With r2SCAN+D3(BJ), we obtain for AgScP₂Se₆ [P3̄1c] a volume of 24.2 Å³ per atom.

With PET-MAD-S 1.6 (machine-learned potential), we obtain for ZrCu [R3̄m] (remark: doubtful: it relaxed to a cell whose proportions differ from the given one's by over 8%) a volume of 18.0 Å³ per atom.

Calculations on NiHfSi₂ [Cmcm] with r2SCAN+rVV10 yield a volume of 14.1 Å³ per atom.

With SevenNet-0 (machine-learned potential), we obtain for W₂Zr [P6₃/mmc] a volume of 18.9 Å³ per atom. In the lab, W2Zr (Fd-3m) shows a volume of 18.40 Å³/atom (diffraction).

With DFT (r2SCAN), we obtain for Co₄MoNb₅ [P4/mmm] (-1% biaxial strain in the (001) plane) a volume of 14.4 Å³ per atom.

With DFT (PBEsol), we obtain for Cu₄Mg₂CaSr [P4/mmm] a volume of 19.3 Å³ per atom.

With hybrid DFT (HSE06), we obtain for Pb2Cd2SnS5 [I4mm] (-1% biaxial strain in the (110) plane) a volume of 23.8 Å³ per atom.

With DFT (r2SCAN), we obtain for AlLaSe₂ [Cm] (at 6 GPa) a volume of 23.1 Å³ per atom.

Calculations on FeVAs2O8F2 [P-1] with DFT (PBEsol) yield a volume of 12.6 Å³ per atom.

With DFT (r2SCAN), we obtain for InNbF₃ [Pm3̄m] (remark: doubtful: two programs disagree under PBEsol) a volume of 15.8 Å³ per atom.

Calculations on CdPt₂Sc [P4/mmm] (at 10 GPa) with DFT (r2SCAN) yield a volume of 16.4 Å³ per atom.

Calculations on Ni₁₅Pt [P6̄m2] with DFT (PBEsol) yield a volume of 10.8 Å³ per atom.

With DFT (PBEsol), we obtain for RuMoNb₆ [Cmmm] a volume of 16.6 Å³ per atom.

With r2SCAN+rVV10, we obtain for Sc₆SeTe₈ [P3m1] (-1% biaxial strain in the (0001) plane) a volume of 29.1 Å³ per atom.

Calculations on ZnAu₂Ba₂ [C2/m] (-1.6% biaxial strain in the (001) plane) with DFT (r2SCAN) yield a volume of 30.2 Å³ per atom.

Calculations on Ni₅PdMn [Imm2] with PET-OMat-S (machine-learned potential) yield a volume of 11.4 Å³ per atom.

Calculations on GaInAg₂S₄ [I4̄2m] with DFT (r2SCAN) yield a volume of 22.9 Å³ per atom.

Calculations on AlB₃N₄ [Amm2] with DFT (PBEsol) yield a volume of 7.3 Å³ per atom.

With DFT (r2SCAN), we obtain for Cu₃Au₄Pt [Pmmm] a volume of 15.1 Å³ per atom.

With PET-MAD-S 1.6 (machine-learned potential), we obtain for Zr8W [I4/mmm] a volume of 22.4 Å³ per atom.

Calculations on InZnPd₄Sc₂ [R3̄m] (+1.5% biaxial strain in the (11-20) plane) with DFT (PBEsol) yield a volume of 16.5 Å³ per atom.

With r2SCAN+D3(BJ), we obtain for C5H6IN3O2 [P212121] (at 0.5 GPa) a volume of 11.6 Å³ per atom. As measured, C5H6IN3O2 (P212121) at ambient pressure has a volume of 12.28 Å³/atom (173 K, diffraction).

With MACE-MPA-0+D3(BJ) (machine-learned potential), we obtain for C₃H₃IN₂O₃ [P2₁/m] (at 4.5 GPa) a volume of 11.2 Å³ per atom.

Calculations on Be₂Cd₂SeTe₃ [P3m1] with DFT (r2SCAN) yield a volume of 27.2 Å³ per atom.